Formula; Space group; System; Functional; Result; expt.
tetragonal ErPO4; I41/amd, #141; -; r2SCANh; "a-axis lattice constant 6.820 Å; unit-cell edge length c 5.961 Å"; a = 6.863, c = 6.007 Å (zircon)
orthorhombic PtPr; Pnma, #62; -; PBE+D3; volume per atom 24.1 Å^3/atom; -
Heusler AlTiCo2; Fm-3m, #225; -; rVV10; E_form -0.63 eV per atom; formation enthalpy = -220 kJ/mol (powder, 298 K, high-temperature direct synthesis calorimetry)
baghdadite (ZrCa3Si2O9); -; at the r2SCAN+rVV10 geometry; r2SCAN meta-GGA; ion-clamped dielectric constant 3.13; -